- MoW₂Se₉ in Cmmm: PET-MAD-S 1.6 (machine-learned potential) lowest zone-centre optic mode frequency (negative when imaginary) -76.57 cm⁻¹
- Li₆MgO₄ in P6₃mc: PBEsol harmonic average of the effective mass of holes over crystal directions 1.488 m_0
- ordered Mg₀.₃₇₅Zn₀.₆₂₅O in Pm: HSE06@PBE calculated E_gap 3.46 eV
- fcc Ni: WC net magnetization 0.61 μB per atom [lab value: saturation moment per atom 0.6 μB (bulk)]
- L12 LaSn₃ in Pm3̄m, +2.25% uniaxial deformation along [001]: PBE lowest zone-centre optic mode frequency (negative when imaginary) 48.35 cm⁻¹
- W₂CoNi in P4/mmm: PET-OMat-S (machine-learned potential) (remark: not the ground state) enthalpy of formation 0.23 eV atom⁻¹
- Li₂NbBiO₆ in R3: SevenNet-0 (machine-learned potential) modulus of rigidity (Hill average) 23.36 GPa, Young's modulus (Voigt–Reuss–Hill average) 62.49 GPa, elastic tensor component C11 143.7 GPa, elastic tensor component C12 72.57 GPa, elastic tensor component C13 21.75 GPa, elastic tensor component C33 91.01 GPa
- NbW in P4/nmm: r2SCAN calculated E_gap 0.00 eV
- ordered Hg₀.₅Mg₀.₅Se in P3m1: WC enthalpy of formation -0.69 eV atom⁻¹
- CrTaC₂ in P4/mmm, cell parameters taken from VTaC₂: PET-OMat-S (machine-learned potential) bulk modulus B0 241 GPa
- HfTiSiGeTe₈, atomically thin sheet: PBEsol calculated lowest direct bandgap 0.611 eV
- TbAs in Fm-3m: PBEsol volume 23.9 Å3/atom [lab value: volume 24.69 Å³/atom (diffraction)]